With PBEsol, we obtain for CsW2N6 in No. 227 a ρ_calc of 6.435 g/cm³, an avg. NN distance r_NN of 2.129 angstrom, a lattice parameter a of 10.65 angstrom and an average of the 2 shortest interatomic distances from the N site of 1.968 angstrom.

With PBEsol, we obtain for ZrTaN2 in No. 164 (remark: without LO-TO splitting) a highest optical phonon frequency at Γ of 514 cm-1.

Calculations on Ba3B2As4 in P212121 (-1% biaxial strain in the (010) plane) with SevenNet-l3i5+D3(BJ) (machine-learned potential) yield an E_strain of 0.804 meV atom⁻¹ and a direction-averaged in-plane stress σ_ip (positive for tension) of -0.434 GPa.

With PBE, we obtain for MnFePt6 in No. 123 (ε_biax = +3% in the (001) plane) a DOS within ~0.2 eV of E_F of 0.847 states/eV per atom, a spin polarization near the Fermi level of 1.29 %, a maximum spin magnetic moment on a single atom of 3.864 Bohr magnetons, an E_strain of 20.00 meV atom⁻¹ and a direction-averaged in-plane stress σ_ip (positive for tension) of 6.670 GPa.

With PBE, we obtain for TaW5 in No. 10 a DOS within ~0.2 eV of E_F of 0.364 states/eV per atom.

Calculations on YInN2 in P-3m1 (at 8 GPa) with HSE06@PBE yield a computed bandgap energy of 1.89 eV.

Calculations on Li2ZrN2 in No. 164 (under uniaxial strain of +3% in the [11-20] direction) with PBEsol yield a mean lateral strain ε_lat of -0.572 %.

Calculations on Ga4Se3S in P3m1 (+1% uniaxial strain along [1-100]) with PET-OMat-S+D3(BJ) (machine-learned potential) yield an E_strain of 0.620 meV atom⁻¹ and a uniaxial tensile stress (negative in compression) of 0.841 GPa.

With r²SCAN, we obtain for CoNiCu2 in P3m1 (-2.4% biaxial strain in the (0001) plane) a net magnetization of 0.56 μ_B/atom.

Calculations on CSiO4 in No. 5 with PBE yield an electron effective mass of 0.59 m0.

Calculations on In3ScAl2N6 in No. 157 with r²SCAN yield a computed bandgap energy of 1.72 eV.

With SevenNet-0 (machine-learned potential), we obtain for Ir3Co5 in Fmm2 (-2.4% biaxial strain in the (100) plane) an E_strain of 12.61 meV atom⁻¹ and a direction-averaged in-plane stress σ_ip (positive for tension) of -6.851 GPa.

Calculations on SnSi5 in No. 44 with GFN1-xTB (tight binding) (remark: without LO-TO splitting) yield a highest optical phonon frequency at Γ of 478 cm-1.

Calculations on a 2D sheet of HfZrS4 (uniaxial strain ε_yy = +1%, y in-plane and ⊥ shortest lattice vector) with PBE yield a hole effective mass m_h* harmonically averaged over directions of 0.262 m0, an E_strain of 0.834 meV atom⁻¹ and a uniaxial stress as force per unit width (positive for tension) of 0.733 N/m.

Calculations on a 2D sheet of TiSSe (lattice fixed to that of SnSSe) with PBE yield a computed bandgap energy of 0.38 eV.

With PBE, we obtain for WTeMo2O12 in I4mm (+3% biaxial strain in the (001) plane) (remark: doubtful) a hole effective mass m_h* harmonically averaged over directions of 1.685 m0.

With PBE+D3(BJ), we obtain for β-GaS in No. 194 (ε_biax = -0.8% in the (0001) plane) an E_strain of 1.354 meV atom⁻¹ and a direction-averaged in-plane stress σ_ip (positive for tension) of -1.109 GPa.

Experimentally, CuZn (Pm-3m) has a = 2.94 Å (β', B2, phase below 450 °C) and a density of 8.32 g/cm³ (zhanghengite, calculated from X-ray cell). With PBEsol, we obtain for β-brass (CuZn) in Pm-3m a lattice parameter a of 2.903 angstrom, a ρ_calc of 8.747 g/cm³ and an avg. NN distance r_NN of 2.514 angstrom.

With PET-OMat-S (machine-learned potential), we obtain for WSeO6 in No. 123 a compression modulus of 146 GPa.

With PBE, we obtain for Tm4Ni13C4 in No. 65 an atomic volume of 12.7 Å3/atom.

With PET-OMat-S (machine-learned potential), we obtain for BaPbH4 in No. 187 a ΔH_f of 0.02 eV atom⁻¹.

Measurements on Mo (Im-3m) find a volume of 15.57 Å³/atom (diffraction). Calculations on Mo in No. 229 with MS2 yield an atomic volume of 15.5 Å3/atom.

With PET-OMat-S (machine-learned potential), we obtain for Cu4CdMgSn2S8 in No. 111 a compression modulus of 63 GPa.

Calculations on AuAg in No. 166 with LDA yield a DOS within ~0.4 eV of E_F of 0.319 states/eV per atom.

With bond-order (force field), we obtain for Cd3Se2Te in Cmc21 an atomic volume of 29.6 Å3/atom.

With r²SCAN+rVV10, we obtain for YAl3 in No. 221 (lattice fixed to that of YPt3) a DOS within ~0.2 eV of E_F of 0.239 states/eV per atom and a Fermi-surface average of v_F of 9.838 10⁵ m/s.

Calculations on Sn3SiGe4 in No. 8 (-2.25% axial strain along [010] at fixed cross-section) with PBEsol yield a DOS within ~0.2 eV of E_F of 0.124 states/eV per atom, an E_strain of 4.318 meV atom⁻¹ and a uniaxial tensile stress (negative in compression) of -2.157 GPa.

Experiment gives Cu2HgSnSe4 (tetragonal, I-42m) a band gap of 0.17 eV. Calculations on Cu2HgSnSe4 in No. 82 with LDA (VWN) yield a computed bandgap energy of 0.00 eV.

Calculations on a sheet of TiSe2 (-1.5% biaxial strain in its plane) with GFN1-xTB (tight binding) (remark: without LO-TO splitting) yield a highest optical phonon frequency at Γ of 259 cm-1.

With PBE, we obtain for ZrTiGe2Se8 in No. 71 a ρ_calc of 5.135 g/cm³, an avg. NN distance r_NN of 2.550 angstrom, a lattice parameter a of 7.646 angstrom, a unit-cell edge length b of 8.690 angstrom, a cell length c of 8.917 angstrom and an average of the 3 shortest interatomic distances from the Se site of 2.609 angstrom.

With PBEsol, we obtain for Pb2ZrTiO6 in P4mm (+1.6% uniaxial strain along [100], other dimensions held) an avg. NN distance r_NN of 2.044 angstrom, a min. Ti–1NN distance of 1.754 angstrom and a longest center-to-vertex distance in the Ti coordination polyhedron of 1.978 angstrom.

When unstrained SiO2 (C2221) is measured, the volume is 15.08 Å³/atom (diffraction). Calculations on orthorhombic tridymite (SiO2) in No. 20 (ε_biax = +3% in the (100) plane) with non-SCC DFTB (tight binding) yield an atomic volume of 15.0 Å3/atom.